Calculated properties

formula; symmetry; case; functional; remark; result; experimental value
bixbyite In2O3; Ia-3; Rh substituting for In (site 1 of 2), 1 in 16; r2SCAN; -; substitution energy 2.44 eV; -
Mo₂WPt₆Cu₂Ni; Amm2; -; OFR2; doubtful: it includes the strain energy of another functional's geometry; formation energy referenced to the Cmmm phases of Mo₂WPt₆Cu₃ and Mo₂WPt₆Ni₃ 6.739 meV per atom; -
La₂PTe (112̄0) surface; R3m; slab thickness = 17.0 Å; r2SCAN+SOC; -; work function 2.78 eV; -
LaRhIn; P31m; neutral Rh-on-In antisite, 27-atom supercell; r2SCAN; -; "average displacement of first-nearest-neighbor atoms away from the defect site -0.051 Å; max. displacement of host atoms 0.185 Å"; -
PtPd2Al; I4/mcm; -; PET-OMAD-S (machine-learned potential); -; softest optical mode frequency at q = 0 (negative if unstable) 60.86 cm-1; -
Ag₂GeS₃; Cmc2₁; -; HSE06; -; "threshold energy for strong absorption (10 per micrometer) 2.791 eV; optical reflectivity at a wavelength of 589 nm 21.73 %; real part of the complex refractive index at 589 nm 2.742; 589 nm extinction coefficient 0.103; real part of the complex refractive index at 193 nm 2.418; 193 nm extinction coefficient 1.417"; -
baryte (barium sulphate); -; (100) surface plane, slab thickness = 8.8 Å; r2SCAN; -; theoretical Eg (direct) 5.523 eV; -
C11b Cr2Al; I4/mmm; Lu substituting for Cr, 1 in 18; r2SCAN+rVV10; -; substitution energy 2.37 eV; -
alpha-cadmium diphosphide; -; substitutional Ni impurity at the P site (site 2 of 2), substitution level 1/16; PBEsol; -; substitution energy 1.86 eV; -
Cs2TiBr5I; I4mm; (100) surface, 11.5 Å film; LDA; -; ionization energy 6.26 eV; -
Ge₃Si₂C; P3m1; neutral Si-on-Ge antisite (next to 1 C), 54-atom supercell; GFN1-xTB (tight binding); -; density of electronic states g(E) within roughly 0.4 eV on either side of the Fermi level 0.136 states/eV per atom; -
La2Co2Si; R-3m; neutral Si vacancy, 35-atom cell, from the pure elements; PET-OMAD-S (machine-learned potential); doubtful: it relaxed to a cell whose proportions differ from the given one's by over 8%; formation enthalpy 3.58 eV; -
niobium gallium carbide MAX phase; -; substitutional Pb impurity at the Ga site, substitution level 1/8; optPBE-vdW; -; density of electronic states g(E) within roughly 0.4 eV on either side of the Fermi level 0.440 states/eV per atom; -
Ti₄AuInC₂; P6̄m2; substitutional Pb impurity at the In site, substitution level 1/4; r2SCAN+SOC; -; density of electronic states g(E) within roughly 0.4 eV on either side of the Fermi level 0.549 states/eV per atom; -
HfPd5In4; P4/mmm; (110) surface, 9.4 Å film; r2SCAN+D3(BJ)-ATM+SOC; doubtful: it includes the strain energy of another functional's geometry; surface energy γ 1.18 J/m2; -
Cr; Pm-3n; -; HSE06; -; density of electronic states g(E) within roughly 0.2 eV on either side of the Fermi level 0.286 states/eV per atom; -
CdZn₆S₇; C2; neutral missing Zn atom (site 3 of 3), 28-atom supercell; HSE06; doubtful: the moment doesn't fit the electron count, so bands are partly filled on this k-mesh; "theoretical largest energy gap near the Fermi level 2.729 eV; theoretical E_LUMO − E_HOMO 0.000 eV; total spin moment per cell 0.750 Bohr magnetons; highest spin moment of any atom 0.320 Bohr magnetons"; -
Rh₂Sn; Pnma; -; r2SCAN; -; "a-axis lattice constant 5.547 Å; unit cell dimension b 4.224 Å; c-axis lattice parameter 8.051 Å; mass per unit volume 11.43 g/cm3; nearest-neighbor distance averaged over all atoms 2.655 Å; shortest interatomic distance 2.643 Å"; a = 5.52, b = 4.221, c = 8.209 Å (diffraction, on the paper's own axes)
ordered CdSe₀.₅Te₀.₅; Pmm2; substitutional Bi impurity at the Se site (site 2 of 3), substitution level 1/6; HSE06; doubtful; "total spin moment per cell 0.000 Bohr magnetons; highest spin moment of any atom 0.000 Bohr magnetons"; -
Li3YAs2; P-3m1; -; PET-MAD-S 1.6 (machine-learned potential); -; bulk modulus 56 GPa; -
TiPt2S2Se4; P-3m1; neutral Se-on-S antisite, 36-atom cell, from the pure elements; r2SCAN; doubtful: it includes the strain energy of another functional's geometry; formation enthalpy 0.25 eV; -
Y₄N₂STeSe; Cm; -; r2SCAN; doubtful; reciprocal of the direction-averaged inverse hole effective mass 0.466 m_e; -
lithium monoarsenide; P2₁/c; neutral missing As atom (site 1 of 2), 32-atom supercell; r2SCAN; -; "theoretical largest energy gap near the Fermi level 0.513 eV; theoretical E_LUMO − E_HOMO 0.000 eV"; -
Ti₄Al₅; I4/mmm; neutral He at an interstitial site, 27-atom cell, Al-rich growth conditions; PET-OMAD-S (machine-learned potential); -; formation enthalpy 2.38 eV; -
NbVAl₂; P4/mmm; substitutional Cr impurity at the vanadium site, 12.5% Cr substitution; r2SCAN; -; "a-axis lattice constant 3.886 Å; c-axis lattice parameter 4.116 Å; average distance from the impurity site to the 12 nearest atoms 2.810 Å; volume change per atom 0.897 %"; -
Mg₄CuGa; I422; -; r2SCAN+SOC; -; density of electronic states g(E) within roughly 0.4 eV on either side of the Fermi level 0.345 states/eV per atom; -
ordered Sn₀.₂₅Si₀.₂₅Ge₀.₅; Pmc2₁; -; HSE06; -; theoretical bandgap energy 0.40 eV; -
Ta₄Mo₅ (110) surface; I4/mmm; slab thickness = 13.6 Å; PBEsol; -; surface energy γ 2.91 J/m2; -
CuTaO₃; C2/m; substitutional vanadium impurity at the Ta site (site 1 of 2), 25% V substitution; HSE06; -; "theoretical largest energy gap near the Fermi level 1.874 eV; theoretical E_LUMO − E_HOMO 1.874 eV"; undoped CuTaO3 (R-3c): band gap = 2.23 eV (powder, diffuse reflectance)
A15 Nb3Sn; Pm-3n; -; LDA; -; E_form -0.22 eV per atom; NbSn0.3333 (alloy, Pm-3n): formation enthalpy = -21.59 kJ/mol, or -0.1678 eV/atom (298 K, Knudsen effusion mass spectrometry at high temperature)
NbRh₃Co₃Al; Amm2; -; r2SCAN; -; density of electronic states g(E) within roughly 0.4 eV on either side of the Fermi level 0.979 states/eV per atom; -
ordered Cu₂Sn₀.₅Si₀.₅S₃; Cm; -; HSE12; doubtful; reciprocal of the direction-averaged inverse hole effective mass 0.952 m_e; -